When Na2ZnSiS2Se2 in Fmm2 (+1.2% biaxial strain in the (010) plane) is calculated with r2SCAN, the lattice constant a is 7.629 Å, the lattice constant b is 7.714 Å, the lattice constant c is 13.41 Å, the density is 3.043 g/cm³, the mean distance to the nearest neighbour is 2.366 Å and the shortest distance from Si to its first shell of neighbours is 2.153 Å.
When Zr<sub>5</sub>HfMg<sub>3</sub>N<sub>3</sub> in Cm, no. 8 is calculated with HSE06, the calculated band gap is 0.00 eV.
When Pt<sub>4</sub>HfSe<sub>9</sub>Te in P3m1, no. 156 is calculated with LDA, the density of states within about 0.4 eV of the Fermi level is 0.286 states/eV per atom.
We ran r2SCAN on KNaTiF6 in P312 and found that its volume is 16.4 Å³ per atom.
We ran AM05 on PdLaGe<sub>2</sub>Si in I4mm, no. 107 ((100) biaxial strain, ε = +2%) and found that its volume is 19.5 Å³ per atom.
When InAuZr<sub>4</sub> in P2/m, no. 10 is calculated with HISS, the calculated band gap is 0.00 eV.
We ran PBEsol+SOC on AlGa<sub>2</sub>PAs<sub>2</sub> in P3m1, no. 156 and found that its mean electron mass is 0.07 electron masses.
When ordered AlAs<sub>0.25</sub>Sb<sub>0.75</sub> in Pmm2, no. 25 is calculated with PBEsol, the transverse speed of sound in a polycrystal is 2.740 km/s and the elastic Debye temperature is 300.9 K.
We ran MACE-MPA-0 (machine-learned potential) on In4Cu4BiSb3 in P-43m (remark: without LO-TO splitting) and found that its top optical phonon is 125 cm⁻¹.
We ran LDA on CsKO in P4/nmm, no. 129 and found that its mean electron mass is 0.48 electron masses.
When ordered In<sub>0.25</sub>Al<sub>0.75</sub>Sb<sub>0.25</sub>As<sub>0.75</sub> in P3m1, no. 156 ((10-10) biaxial strain, ε = +1.5%) is calculated with LDA, the calculated smallest direct gap is 0.271 eV.
When lanthanum niobate in I4<sub>1</sub>/a, no. 88 is calculated with r2SCAN, the volume is 14.1 Å³ per atom. Measurements on LaNbO4 (C2/c) find a volume of 13.95 Å³/atom (diffraction).
We ran HSE06 on TiPdNiSn in F-43m and found that its volume is 15.2 Å³ per atom.
We ran WC on CdPb<sub>6</sub>Te<sub>7</sub> in I4/mmm, no. 139 (remark: doubtful: it includes the strain energy of another functional's geometry) and found that its energy of formation is -0.34 eV per atom.
We ran PBEsol on Al<sub>4</sub>AuPt<sub>5</sub>Ca<sub>2</sub> in Cmmm, no. 65 (+0.75% uniaxial strain parallel to [001]) and found that its lowest optical phonon at the zone centre (negative if imaginary) is 11.13 cm⁻¹.
We ran r2SCAN on BeMgSi<sub>2</sub>As<sub>4</sub> in I-4, no. 82 and found that its longitudinal speed of sound in a polycrystal is 5.890 km/s, its transverse speed of sound in a polycrystal is 3.385 km/s and its elastic Debye temperature is 404.6 K.
When Ge<sub>2</sub>N<sub>2</sub>O in Cmc2<sub>1</sub>, no. 36 (+2% uniaxial strain parallel to [010]) is calculated with r2SCAN, the energy relative to the unstrained cell is 2.626 meV/atom and the uniaxial stress, positive in tension is 3.234 GPa.
We ran PET-OMat-S (machine-learned potential) on BiHgAs in R3m, no. 160 (remark: doubtful: it relaxed to a cell whose proportions differ from the given one's by over 8%) and found that its energy of formation is 0.06 eV per atom.
We ran HSE06 on MgBaTeSe in Pm, no. 6 (remark: doubtful: it includes the strain energy of another functional's geometry) and found that its energy of mixing from BaMgTe2 and BaMgSe2 in the R3m structure is 28.57 meV/atom.
We ran HSE06 on rock-salt lead selenide in Fm-3m, no. 225 (remark: without LO-TO splitting) and found that its top optical phonon is 28 cm⁻¹. Measurements on it find a zone-centre TO phonon of 44 cm⁻¹ (300 K).
When orthorhombic lanthanum yttrium oxide in Pnma, no. 62 ((001) biaxial strain, ε = -1.2%) is calculated with HSE06, the calculated band gap is 6.29 eV.
We ran r2SCAN on PtSrP in P-6m2, no. 187 and found that its resistivity times mean free path, ρλ (in the basal plane) is 11.02 10⁻¹⁶ Ω m² and its resistivity times mean free path, ρλ (along c) is 81.38 10⁻¹⁶ Ω m².
When SnMnSr<sub>2</sub>O<sub>6</sub> in I4/m, no. 87 is calculated with AK13, the net moment is 0.30 μB per atom.
When lutetium niobate in Cmc2<sub>1</sub>, no. 36 is calculated with PBEsol, the static permittivity is 30.4. As measured, LuNbO4 (C2/c) has a static permittivity of 17.4 (ceramic, microwave frequency (GHz)).